| Formula | Symmetry | Case | Method | Remark | Result | experiment |
|---|---|---|---|---|---|---|
| TiP-type ZrAs | - | (112̄0) slab, 7.6-Å-thick slab | PBEsol | - | surface energy 1.59 J/m² | - |
| YAuH₂O₄ | Pm, No. 6 | - | AM05 | doubtful: it includes the strain energy of another functional's geometry | formation energy from the elements -1.34 eV per atom | - |
| tetragonal WSi₂ | - | (001) slab, 7.9-Å-thick slab | PBE | - | surface energy 2.44 J/m² | - |
| K₆Cl₅Br | C2/m, No. 12 | substitutional sulfur on the chlorine site (S_Cl) (site 1 of 3), x_S = 10% | PBEsol | - | total magnetization of the cell 1 μ_B; maximum atom-resolved spin moment 0.493 μ_B | - |
| Os | P63/mmc | (10-10) surface, 14.2 Å film | PBEsol+SOC | - | work function 5.23 eV | work function 5.34 eV (single crystal, (10-10) face) |
| Ag₃In | Cmmm, No. 65 | +0.5% biaxial strain in the (110) plane | optB88-vdW | - | D(E) averaged from about 0.4 eV below to about 0.4 eV above E_F 0.294 states/eV per atom | - |
| TiWN₂ | P6̄m2, No. 187 | - | MACE-MPA-0 (machine-learned potential) | - | V/N 9.8 Å^3/atom | - |
| Na5C3N6 | Im-3m | neutral Na vacancy (site 2 of 2), 28-atom cell | RPBE | doubtful: the average over energy may be far from the value at the Fermi level itself, and can even change the other way | D(E) averaged from about 0.4 eV below to about 0.4 eV above E_F 0.513 states/eV per atom | - |
| HgCd₂STe₂ | P3m1, No. 156 | substitutional iodine on the tellurium site (I_Te) (next to 1 Cd and 3 Hg), 1 of 8 replaced | r2SCAN | doubtful | energy of substitution 0.21 eV | - |
| Sn3Si7 | R3m | Bi substituting for Sn (site 2 of 3), 1 in 12 | PET-OMat-S (machine-learned potential) | - | energy of substitution 1.00 eV | - |
| MgZnO₂ | P4/mmm, No. 123 | - | r2SCAN | - | G_VRH 103.0 GPa; VRH-averaged elastic modulus E 259.3 GPa; mixing energy relative to MgO and ZnO in the Fm3̄m structure -4.572 meV per atom; Poisson's ratio ν_H in the Hill approximation 0.259; v_L (polycrystal) 7.727 km s⁻¹; transverse sound velocity v_t of the polycrystalline aggregate 4.406 km s⁻¹ | - |
| Cd₅S₂SeTe₂ | R3m, No. 160 | (112̄0) slab, 4.3-Å-thick slab | PBEsol | - | mean nearest-neighbour distance 2.566 Å; film thickness measured between the outermost atomic centers 3.136 Å; minimum atomic pair distance r_min 2.446 Å | - |
| CdCl₂ | C2/m, No. 12 | substitutional gallium on the cadmium site (Ga_Cd), 1 of 12 replaced | vdW-DF-cx | - | theoretical widest gap in the density of states around E_F 2.180 eV; theoretical gap between the highest occupied and lowest unoccupied levels 0.285 eV | undoped CdCl2 (R-3m): band gap 6.4 eV (single crystal, near-normal-incidence reflectance) |
| Ga₂Al₃As₄Sb | R3m, No. 160 | (112̄0) slab, 8.2-Å-thick slab | r2SCAN | - | CBM depth below vacuum 4.06 eV | - |
| PtSeTe | P3m1 | (11-20) surface, 7.8 Å film | PBE | - | work function 4.94 eV | - |
| InAlSe₂ | - | free-standing 2D crystal | PBE | - | mean nearest-neighbour distance 2.528 Å; height difference Δz between the highest and lowest atoms 5.375 Å; length of lattice vector a 3.926 Å; length of lattice vector b 6.825 Å; average distance from Al to its 4 nearest neighbors 2.528 Å | - |